First-principles data

Compound & Symmetry & Case & Theory & Remark & Result & lab value \\
\hline
Co4CuNi & No. 174 & - & vdW-DF2 & doubtful: it includes the strain energy of another functional's geometry & heat of formation 0.16 eV/atom & - \\
ordered Hf0.25Zr0.25Ti0.5Si2 & No. 6 & (100)-plane biaxial strain: -0.8% & DFT-PBEsol & - & density of states N(E) averaged over approximately EF ± 0.4 eV 0.280 states/eV per atom; strain energy per atom 1.644 meV/atom; average in-plane stress (tensile positive) -2.118 GPa & - \\
AgLiIn2Te4 & Aem2 & - & PET-OMat-S+D3(BJ) (machine-learned potential) & - & average volume per atom 32.8 Å3/atom & - \\
Mo2ZnC & R-3m & - & HSEsol+SOC & - & computed band-gap energy 0.00 eV & - \\
MgO3Si post-perovskite & No. 63 & - & AM05 & - & electron effective mass m* 0.38 m0 & - \\
Al3Ni5 & No. 156 & - & DFT-r2SCAN & - & density of states N(E) averaged over approximately EF ± 0.2 eV 0.788 states/eV per atom; spin polarisation in the vicinity of the Fermi level -47.90 %; Hill shear modulus 63.37 GPa; Young's modulus (Voigt–Reuss–Hill average) 167.8 GPa; C11 240.3 GPa; C12 123.5 GPa & Al3Ni5 (Cmmm): Young's modulus 196 GPa \\
YAu2GaAl & P4/nmm & +1.6% biaxial strain in the (001) plane, other dimensions held & PET-MAD-S 1.6 (machine-learned potential) & - & strain energy per atom 6.423 meV/atom; average in-plane stress (tensile positive) 3.198 GPa & - \\
V4Fe7RhSi4 & P-43m & - & MS-PBEl & - & density of states N(E) averaged over approximately EF ± 0.4 eV 0.647 states/eV per atom; spin polarisation in the vicinity of the Fermi level 77.31 %; maximum atom-resolved spin moment 0.896 μB & - \\
Au3EuGa & No. 107 & - & DFT-PBEsol & - & mass per unit volume 13.15 g/cc; mean NN distance 2.640 Å; unit-cell edge length a 4.250 Å; lattice constant c 11.36 Å; mean bond length between the Eu site and its 16 nearest neighbours 3.398 Å & - \\
Nb2Se5 & No. 12 & - & SCAN+rVV10 & doubtful: it includes the strain energy of another functional's geometry & heat of formation -0.48 eV/atom & - \\
C2H6Cl5TaTe & No. 36 & under 2 GPa & HSE06+D3(BJ) & - & computed band-gap energy 2.58 eV & - \\
CrTe5 & Cmcm & - & PBEsol+SOC & - & magnetic moment per atom 0.35 μB per atom & - \\
MgTiRh4Zn2 & P4/mmm & P4/mmm order with 67% unlike pairs & DFT-PBEsol & - & average volume per atom 13.7 Å3/atom & - \\
CrSi & No. 19 & - & PBEsol+DMFT & - & highest long-lived on-site d-electron moment in the paramagnetic (PM) phase 0.583 μB; largest instantaneous d-electron local moment 2.018 μB; quasiparticle mass renormalization 1.579 & - \\
AuIn4Ni2 & No. 166 & - & AM05 & - & density of states N(E) averaged over approximately EF ± 0.2 eV 0.466 states/eV per atom & - \\
BaCd2Pd & No. 63 & - & GAM & doubtful: it includes the strain energy of another functional's geometry & heat of formation -0.27 eV/atom & - \\
AgMnTe2 & No. 160 & - & SCAN & not the ground state & magnetic moment per atom 1.00 μB per atom & - \\
Co4Fe3Pt3 & No. 156 & - & optB86b-vdW & - & magnetic moment per atom 1.59 μB per atom & - \\
ordered Hf0.5Zr0.5Ag2 & No. 71 & - & DFT-PBEsol & - & density of states N(E) averaged over approximately EF ± 0.2 eV 0.635 states/eV per atom & - \\
LiScHf2O6 & R3 & - & DFT (LDA) & doubtful: it includes the strain energy of another functional's geometry & heat of formation -3.61 eV/atom & - \\
ordered In0.75Ga0.25As & No. 139 & under 1.5 GPa & DFT-r2SCAN & - & computed band-gap energy 0.00 eV & In0.75Ga0.25As (alloy, F-43m) at ambient pressure: band gap 0.57 eV (12 K, band-to-band photoluminescence peak) \\
C8H7NO2 & No. 4 & - & DFT-r2SCAN & doubtful & directionally averaged hole effective mass (harmonic mean) 2.240 m0 & - \\
SiF4 & I-43m & - & DFT (LDA) & - & average volume per atom 13.3 Å3/atom & volume 15.83 Å³/atom (diffraction) \\
AlNbO4 & No. 63 & - & DFT-HSE06 & - & computed band-gap energy 5.32 eV & - \\
BaFeO6Se & No. 5 & parallel spin configuration & optPBE-vdW & - & maximum atom-resolved spin moment 1.644 μB & - \\
C2N2Se & No. 64 & - & rVV10 & - & electron effective mass m* 1.26 m0 & - \\
AgZn2AlSe4 & Pm & - & vdW-DF-C09 & - & heat of formation -0.52 eV/atom & - \\
FeSn4 & No. 124 & - & DFT-PBEsol & - & average volume per atom 22.0 Å3/atom & - \\
Ge2MoSi2Ti & No. 22 & - & DFT-HSE06 & - & heat of formation -0.36 eV/atom & - \\
ordered Mg0.5Hg0.5Se & No. 8 & - & DFT-HSE06 & - & relative energy E_rel (reference: Cm ordering) 1.140 meV/atom & - \\
AgAl2NaTe4 & No. 82 & - & DD-r2SCANH & - & computed band-gap energy 2.70 eV & - \\
N2Pt & No. 205 & +1.5% axial strain in the [001] direction & DFT-PBEsol & doubtful & directionally averaged hole effective mass (harmonic mean) 0.253 m0 & - \\